Simulation summary

Q: What does HSEsol give for Br6 Cu2 Mo1 [R-3, rhombohedral] (-1.2% biaxial strain in the (0001) plane)?
A: The largest single-site spin moment (m_max) is 1.715 μB.

Q: What does r2SCAN give for Au1 Cu1 Mg1 Y1 [F-43m, cubic]?
A: The volume per atom is 19.4 Å3/atom.

Task: estimate the r²SCAN+D3(BJ)+SOC result for B2 Mo3 [P4/mbm, tetragonal].
Answer: ΔEf -0.42 eV/atom

Task: estimate the PBEsol result for N1 Ti1 V1 [P4/nmm, tetragonal].
Answer: volume per atom 10.8 Å3/atom

Task: estimate the LDA result for Hg1 Pb1 S2 [P3m1, trigonal].
Answer: volume per atom 28.3 Å3/atom

Task: estimate the SCAN+rVV10 result for YAuS2 [R-3m].
Answer: volume per atom 26.2 Å3/atom

Task: estimate the r2SCAN result for Ga2 Se2 Te1 [I4_1md, tetragonal] (-1% uniaxial strain along [001]).
Answer: mean transverse strain ε_trans 0.166 %

Task: estimate the HSE06 result for Ga2 Ni1 Pd1 Ti2 [P-6m2, hexagonal] (at 12 GPa).
Answer: volume per atom 13.4 Å3/atom

Task: estimate the r2SCAN result for Al1 F6 Li1 Rb2 [Fm-3m, cubic].
Answer: volume per atom 13.2 Å3/atom

Task: estimate the HSE06 result for Au1 Ba2 Cu1 [R3m, rhombohedral] (-1.2% uniaxial strain along [1-100]).
Answer: computed energy band gap 0.00 eV

Task: estimate the LDA result for Sn1 Sr1 Zn1 [P6_3/mmc, hexagonal].
Answer: DOS near EF (about ±0.2 eV) 0.294 states/eV per atom

Task: estimate the HSE06 result for Fe1 Pd1 [I4_1/amd, tetragonal] (+1% biaxial strain in the (001) plane, other dimensions held).
Answer: net magnetization 1.85 μB per atom
Experimentally, unstrained Fe0.5Pd0.5 (alloy, Fm-3m) has a saturation moment per atom of 1.586 μB.

Q: What does LDA give for Cu2 Hf1 Zn1 [P4/mmm, tetragonal]?
A: The volume per atom is 14.3 Å3/atom.

Task: estimate the PBEsol result for V5TaIr2 [P-4m2].
Answer: ΔEf -0.47 eV/atom

Task: estimate the BLYP result for C4 Mo2 Si1 Zr1 [P3m1, trigonal].
Answer: computed energy band gap 0.00 eV

Q: What does PET-OMat-S (machine-learned potential) give for Ag1 Cl4 Cu2 [I-4, tetragonal]?
A: The compression modulus is 13 GPa.

Task: estimate the WC result for Ba1 Mn1 O6 Sr1 W1 [F-43m, cubic].
Answer: largest single-site spin moment (m_max) 4.428 μB

Task: estimate the rVV10 result for Ga1 Te1 [R-3m, rhombohedral] (-1.5% uniaxial strain along [11-20]).
Answer: volume per atom 31.4 Å3/atom
Experiment gives unstrained Ga1 Te1 (C2/m) a volume of 29.94 Å³/atom (diffraction).

Q: What does r2SCAN give for La1 N6 W2 Y1 [Amm2, orthorhombic]?
A: The ΔEf is -1.15 eV/atom.

Q: What does LDA give for Cu2 Li1 Si1 [Fm-3m, cubic] (at 15 GPa)?
A: The DOS near EF (about ±0.2 eV) is 0.196 states/eV per atom and the average vF is 11.37 10⁵ m/s.

Task: estimate the PBEsol result for ordered Sr0.5Ca0.5O [R-3m, rhombohedral] (-1.5% biaxial strain in the (11-20) plane) (remark: without LO-TO splitting).
Answer: highest-frequency Γ mode without LO–TO splitting 457 cm^-1

Task: estimate the HSE06 result for Au2 Pd1 Sn4 [R-3m, rhombohedral].
Answer: DOS near EF (about ±0.2 eV) 0.365 states/eV per atom, Hill shear modulus 17.46 GPa, Young's modulus (Voigt–Reuss–Hill average) 48.92 GPa, c11 107.7 GPa, c12 75.24 GPa and c13 63.84 GPa

Task: estimate the HSE06 result for CsRbLi2Te2 [P4mm].
Answer: computed minimum direct band gap 3.046 eV

Q: What does optB88-vdW give for Ca1 Cu1 Ni1 P2 [I-4m2, tetragonal]?
A: The DOS near EF (about ±0.2 eV) is 0.274 states/eV per atom.